Computed values

| compound | space group | case | theory | remark | result | measured |
|---|---|---|---|---|---|---|
| K5AuAs2 | P63/mmc | negative charge carriers (e⁻) | HSE06 + spin-orbit coupling | - | max. power factor/τ (T = 300 K) 2.2 ×10¹⁰ W/(m K² s); max. power factor/τ (T = 900 K) 11 ×10¹⁰ W/(m K² s) | - |
| Li2PbOsCl8 | P-1 | - | r2SCAN+rVV10 | - | Os-site Vzz 26.4 ×10²¹ V/m²; Os quadrupolar asymmetry parameter ηQ 0.76; unsigned quadrupole coupling constant (QCC) of Os 548 MHz; position of the highest-frequency peak in the osmium NQR spectrum 299 MHz | - |
| PaOBr | P2/m | - | r2SCAN+rVV10 | - | volume 22.2 Å^3/atom | - |
| YAgP2S6 | P-31c | hole carriers | HSE06 + spin-orbit coupling | - | max. power factor/τ (T = 600 K) 23 ×10¹⁰ W/(m K² s) | - |
| Rb2PbMnCl6 | Fm-3m | - | r2SCAN + spin-orbit coupling | - | MAE density -0.012 MJ/m³; magnetocrystalline anisotropy energy -0.022 meV per magnetic atom | - |
| Fe2TeO6 | P42/mnm | - | r2SCAN meta-GGA | - | AFM ordering temperature (TN) 228 K; T_MFA 368 K; θCW -517 K; magnon bandwidth 46 meV; speed of the fastest magnons 11 km s⁻¹ | Néel temperature 210 K (roughly, from magnetisation and heat capacity, on a polycrystal) |
| Bi3SeS3 | P21/m | - | r2SCAN + spin-orbit coupling | The undoped crystal's own electrons and holes change the coefficient by 10 μV/K or more up to 10²¹ per cm³ at 300 K, up to 10²¹ at 600 K and up to 10²¹ at 900 K, and the second set's often at heavier doping and lower temperature too. Those values, of which some even have their sign reversed, hang on the overlap, and on giving electrons and holes the same relaxation time. r2SCAN can close a real gap. HSE06 gives these bands no gap | thermoelectric power of the undoped crystal at 300 K with density-of-states scattering 1 μV/K | - |
| GeTeSe glass (atomic ratio Ge:Te:Se = 7:40:53) | - | - | r2SCAN with HSE06's shift | - | calculated Tauc optical gap 0.920 eV | - |
| VWRhIr | I-4m2 | - | r2SCAN meta-GGA | - | W-site Vzz 1.00 ×10²¹ V/m² | - |
| Ba2Fe3O8 | P-1 | - | r2SCAN+U | - | separation of the two highest valence bands in the VBM spin channel 0.13 eV | - |
| MnRhTiSe4 | Cm | - | r2SCAN meta-GGA | - | Mn RMS displacement per axis at 0 K 0.051 Å; Rh RMS displacement per axis at 0 K 0.038 Å; Ti RMS displacement per axis at 0 K 0.046 Å; Se RMS displacement per axis at 0 K 0.041 Å | - |
| MnRh2Zn | P4/mmm | - | r2SCAN + spin-orbit coupling | - | orbital magnetic moment of manganese with spins along the b axis 0.021 Bohr magnetons; orbital magnetic moment of rhodium with spins along the b axis -0.009 Bohr magnetons; orbital magnetic moment of manganese with spins along c 0.024 Bohr magnetons; orbital magnetic moment of rhodium with spins along c -0.009 Bohr magnetons | - |
| Sr2SiSe4 | Ama2 | - | r2SCAN+rVV10 | - | Sr RMS displacement per axis at 0 K 0.050 Å; Si RMS displacement per axis at 0 K 0.049 Å; Se RMS displacement per axis at 0 K 0.046 Å | - |
| Pb(001) on Al2O3(100) (β-gallia structure) | - | - | r2SCAN+rVV10 | - | separation between the metal and substrate slabs 3.25 Å | - |
| Li2PO2N | Cmc21 | - | r2SCAN meta-GGA | signs depend on the cell's orientation | electro-optical coefficient r33 0.46 pm/V; electro-optical coefficient r23 0.24 pm/V; electro-optical coefficient r42 0.20 pm/V; electro-optical coefficient r13 -0.18 pm/V; electro-optical coefficient r51 -0.10 pm/V | - |
| LiBi2IrO6 | P21/c | 193Ir Mössbauer resonance | r2SCAN meta-GGA | - | nuclear quadrupole splitting of Ir 0.66 mm/s; Ir-site Vzz 3.95 ×10²¹ V/m²; Ir quadrupolar asymmetry parameter ηQ 0.72 | - |
| Ta2B(101) (I4/mcm)/Bi2Se3O10(110) (C2/c) | - | - | r2SCAN+rVV10 with HSE06 band edges | this method failed a lab check: a barrier's change between two metals on one substrate | barrier height ΦBn 2.05 eV | - |
| open-framework Si (Si24) | Cmcm | point defect Li_i, under the most favorable growth conditions for the defect | r2SCAN with HSE06 band edges | - | formation energy for EF in the middle of the band gap 0.07 eV | - |
| Ni3Pt4Al | I4/mmm | - | r2SCAN + spin-orbit coupling | - | orbital magnetic moment of platinum with spins along c 0.055 Bohr magnetons; orbital magnetic moment of aluminum with spins along c 0.001 Bohr magnetons; orbital contribution to the Pt magnetic moment with spins oriented along the a axis 0.064 Bohr magnetons; orbital contribution to the Al magnetic moment with spins oriented along the a axis -0.004 Bohr magnetons | - |
| CmPt2Sn | P63/mmc | - | r2SCAN meta-GGA | - | Pt-site Vzz -3.80 ×10²¹ V/m²; Pt quadrupolar asymmetry parameter ηQ 0.05 | - |
| Ge5Te4Se | I4/mmm | negative charge carriers (e⁻) | r2SCAN + spin-orbit coupling | The undoped crystal's own electrons and holes change the coefficient by 10 μV/K or more up to 10¹⁹ per cm³ at 300 K, up to 10²⁰ at 600 K and up to 10²⁰ at 900 K, and the second set's often at heavier doping and lower temperature too. Those values, of which some even have their sign reversed, hang on the gap, and on giving electrons and holes the same relaxation time. r2SCAN usually makes a gap too narrow. HSE06 gives these bands a gap of 0.25 eV | thermoelectric power (TEP) at 900 K with doping of 1e+19 per cubic centimetre 53 μV/K; thermoelectric power (TEP) at 900 K with doping of 1e+20 per cubic centimetre -101 μV/K | - |
| Ba8In8O19 | Cm | point defect C_O, Wyckoff site 4b, x = 0.28, y = 0.39, z = 0.22, growth conditions minimizing the defect formation energy | r2SCAN with HSE06 band edges | - | formation energy in the +4 charge state with the Fermi level at the valence band maximum -0.39 eV; formation energy in the +3 charge state with the Fermi level at the valence band maximum 0.07 eV | - |
| Cu2AuF8 | P-1 | - | r2SCAN+rVV10 | - | Cu local moment 1.02 Bohr magnetons | - |
| La2CoAgGa | P21/m | - | r2SCAN meta-GGA | - | spin wave stiffness parameter Dsw 614 meV Å²; exchange stiffness constant 1.6 pJ/m | - |